| Compound | Space group | System | observed | Functional | Remark | Result |
|---|---|---|---|---|---|---|
| GaInBP$_3$ (11$\bar{2}$0) | #156 | slab thickness = 5.6 Å | - | HSEsol | - | E$_{vac}$ − E$_{VBM}$ 5.4 eV |
| TiSn2S3Se3 | P3m1 | - | - | LDA | - | incompressibility 41 GPa |
| lanthanum yttrium hafnium oxide LaYHf$_2$O$_7$ | #74 | neutral Hf-on-La antisite defect (HfLa), vs. pure elements, 44 atoms/cell | - | MACE-MPA-0 (machine-learned potential) | - | E$_{form}$ 1.4 eV |
| Ni-Sn compound Ni$_3$Sn$_4$ | #12 | (001)-oriented surface, slab thickness = 15.3 Å | - | PBE | - | electronic density of states near the Fermi level (within about 0.2 eV) 0.589 states/eV per atom |
| ordered Cd$_{0.5}$Zn$_{0.5}$Sn$_{0.25}$Ge$_{0.75}$O$_3$ | #146 | - | - | PBE | - | ΔH$_f$ -1.4 eV atom⁻¹ |
| Tl-Bi compound TlBi$_2$ | #191 | (11$\bar{2}$0)-oriented surface, slab thickness = 11.5 Å | - | PBE | - | electron work function 3.8 eV |
| α-PbO2-type titanium dioxide | - | neutral interstitial Li atom (Li$_\text{i}$), 24-site supercell | TiO2 (Pbcn): optical gap 3.18 eV (nanostructure, roughly, taken as an indirect gap, at an unstated temperature, by EELS and diffuse reflectance, on a nanocrystalline powder) | PBEsol | - | computed widest gap in the density of states around E$_F$ 2.647 eV; computed highest occupied to lowest unoccupied eigenvalue gap 0.000 eV |
| alpha-tin (111) | - | slab thickness 11.5 Å, H-passivated | - | r2SCAN+SOC | - | electron affinity χ 4.6 eV |
| PtCuO2 | Pmna | (110) surface, 6.6 Å film | - | r2SCAN | - | electronic density of states near the Fermi level (within about 0.2 eV) 0.692 states/eV per atom |
| Mo-Al compound MoAl$_{12}$ | #204 | (001)-oriented surface, slab thickness = 7.6 Å | - | LDA | doubtful: it includes the strain energy of another functional's geometry | surface energy γ 1.3 J/m^2 |
| ordered Sn$_{0.25}$Ge$_{0.5}$Si$_{0.25}$O$_2$ | #2 | - | - | WC | - | volume 10 Å3/atom |
| strontium nitride fluoride (Sr$_2$NF) | - | (11-20) film, approximately 8 Å thick, {110} in cubic notation, with bromine replacing the outermost fluorine | - | HSE06 | - | computed bandgap energy 1.5 eV |
| ordered Ge$_{0.25}$Si$_{0.75}$ (11$\bar{2}$0) | #156 | slab thickness 3.9 Å, H-passivated | - | PBE0@PBE | - | computed bandgap energy 4.3 eV |
| Hf4CN3 | Cmmm | neutral Hf vacancy (next to 2 C and 4 N), 32-atom cell, from the pure elements | - | SevenNet-l3i5 (machine-learned potential) | - | E$_{form}$ 3.4 eV |
| tetragonal yttrium dicarbide (100) | #139 | slab thickness = 3.6 Å | - | r2SCAN | - | average distance from each atom to its closest neighbor 1.681 Å; height difference between the highest and lowest nuclei in the film 2.062 Å; shortest interatomic distance d$_{min}$ 1.297 Å |
| rubidium manganese antimonide RbMnSb | #129 | (100)-oriented surface, slab thickness = 9.2 Å | - | PBEsol | not the ground state | surface energy γ 0.4 J/m^2 |
| ordered Si$_{0.5}$Ge$_{0.5}$ | #194 | neutral Ge-on-Si antisite defect (GeSi), 32-atom simulation cell, Ge-rich chemical potentials | - | LDA | doubtful: it includes the strain energy of another functional's geometry | E$_{form}$ 0.0 eV |
| ordered Hf$_{0.5}$Zr$_{0.5}$O$_2$ | #50 | substitutional Y impurity at the Zr site (YZr), 1 out of 4 | - | PBE | - | unit-cell edge length a 5.161 Å; cell length b 5.248 Å; c 5.149 Å; average of the 4 shortest interatomic distances from the doping site 2.291 Å; relative variation of the volume per atom 2.071 % |
| Si$_2$CN$_4$ (100) | #41 | slab thickness = 11.1 Å | - | HSE06@PBE | - | computed minimum vertical band gap 5.160 eV |
| Al$_6$P$_3$As$_2$Sb | #5 | neutral P-on-As antisite defect (PAs), vs. pure elements, 36 atoms/cell | - | PBEsol | - | E$_{form}$ -0.3 eV |
| Hf3ZrN4Cl4 | Cm | - | - | PBE+D3(BJ) | - | harmonic average of the effective mass of holes over crystal directions 0.975 m₀ |
| wurtzite gallium nitride | - | substitutional Mn impurity at the Ga site (MnGa), 1 out of 18 | - | PBE | - | net spin magnetisation per cell 4 μB; maximum local spin moment 3.521 μB |
| bismuth tantalum sulfide BiTaS$_4$ | #8 | sheet, N = 4 layers | - | PBE+D3(BJ) | doubtful | electronic density of states near the Fermi level (within about 0.2 eV) 0.284 states/eV per atom |
| NaBH$_8$O$_7$ | #2 | neutral vacancy on the H sublattice (VH) (site 2 of 8), 34-site supercell | - | HSE06@PBE | - | computed widest gap in the density of states around E$_F$ 4.051 eV; computed highest occupied to lowest unoccupied eigenvalue gap 2.105 eV; net spin magnetisation per cell 1 μB; maximum local spin moment 0.329 μB |
| face-centered cubic aluminum | - | neutral Al self-interstitial (Al$_\text{i}$), vs. pure elements, 27 atoms/cell | - | PBE | - | E$_{form}$ 4.0 eV |
| titanium niobium oxide TiNbO$_4$ | #65 | (100)-oriented surface, slab thickness = 16.6 Å | - | r2SCAN | - | electronic density of states near the Fermi level (within about 0.2 eV) 0.473 states/eV per atom |
| hexagonal cadmium telluride (10$\bar{1}$0) | - | slab thickness = 4.0 Å | CdTe (F-43m): electron affinity 4.28 eV | RPBE+D3 | - | electron affinity χ 3.4 eV |
| rhombohedral Bi2Se3 | R-3m | sheet, 1 layer | - | r2SCAN | - | electron affinity χ 4.9 eV |
| silicon diselenide (SiSe$_2$) | #122 | (110)-oriented surface, slab thickness = 8.5 Å | - | HSE06@PBE | - | computed minimum vertical band gap 2.828 eV |
| Ag-In compound Ag$_3$In | #187 | (11$\bar{2}$0)-oriented surface, slab thickness = 9.2 Å | - | revPBE | - | electron work function 3.7 eV |
| 1T-hafnium disulfide | - | - | band gap 1.96 eV | r2SCAN+D3(BJ) | - | computed bandgap energy 1.4 eV |
| AlBN$_2$ | #8 | neutral interstitial O atom (O$_\text{i}$), vs. pure elements, 32 atoms/cell | - | MS2 | doubtful: it includes the strain energy of another functional's geometry | E$_{form}$ -0.3 eV |